| Formula | Space group | Method | Volume per atom [Å³/atom] | expt. |
|---|---|---|---|---|
| beryllium zinc mercury telluride (BeZn₃HgTe₅) | P1, no. 1 | r2SCAN meta-GGA | 28.4 | - |
| VPt₆Pd intermetallic | P4/mmm, no. 123 | MACE-MPA-0 (machine-learned potential) | 15.3 | - |
| YGeBi | Cmcm, no. 63 | SevenNet-0 (machine-learned potential) | 26.3 | - |
| K₂PbSeTe | P2₁/m, no. 11 | DFT (PBEsol) | 40.1 | - |
| orthorhombic ZnSnN2 | Pna21 | PET-OMat-S+D3(BJ) (machine-learned potential) | 13.6 | - |
| potassium barium bismuth oxide (KBa₂BiO) | C2/m, no. 12 | HSE06 hybrid DFT | 31.4 | - |
| hafnium iridium gallium germanide (Hf₃Ir₃GaGe₂) | P6̄2m, no. 189 | PET-OMAD-S (machine-learned potential) | 16.1 | - |
| LiAgPbMnCl₆ | R3, no. 146 | r²SCAN+rVV10 | 24.4 | - |
| HfSnS₃Se | Imm2, no. 44 | DFT (PBEsol) | 23.7 | - |
| lanthanum gold nitride (LaAuN) | P4/nmm, no. 129 | DFT (PBEsol) | 17.7 | - |
| ordered GaSe₀.₅S₀.₅ | Imm2, no. 44 | rev-vdW-DF2 | 23.4 | - |
| yttrium zinc rhodium germanide (YZnRhGe₂) | I4̄m2, no. 119 | r²SCAN+rVV10 | 17.3 | - |
| LuCuZnAs2 | P3m1 | r2SCAN meta-GGA | 18.9 | - |
| Li₃Ag₆Au₂ intermetallic | C2/m, no. 12 | DFT (PBEsol) | 15.9 | - |
| CaNbB4 | P6/mmm | DFT (PBEsol) | 10.3 | - |
| V₂Se₃SN₆Cl₄ | P1, no. 1 | r²SCAN+D3(BJ) | 18.9 | - |
| potassium gallium telluride (KGaTe₂) | I4̄2d, no. 122 | r2SCAN meta-GGA | 36.4 | - |
| alpha-TeVO4 | P21/c | DFT (PBEsol) | 12.3 | volume 13.41 Å³/atom (diffraction) |
| HfFeIrGa intermetallic | F4̄3m, no. 216 | PET-OMat-S (machine-learned potential) | 14.8 | - |
| cerium silicide (Ce₂Si₇) | Cmmm, no. 65 | DFT (PBEsol) | 16.8 | - |
| MnFe4Pd2Ni | P4/mmm | PET-OMat-S (machine-learned potential) | 12.5 | - |
| NiAgIn₂ intermetallic | Imm2, no. 44 | DFT (PBEsol) | 18.3 | - |
| TaNbCr4 | I-4m2 | r2SCAN meta-GGA | 13.6 | - |
| RuPd3Ge4 | Pm | r2SCAN meta-GGA | 15.7 | - |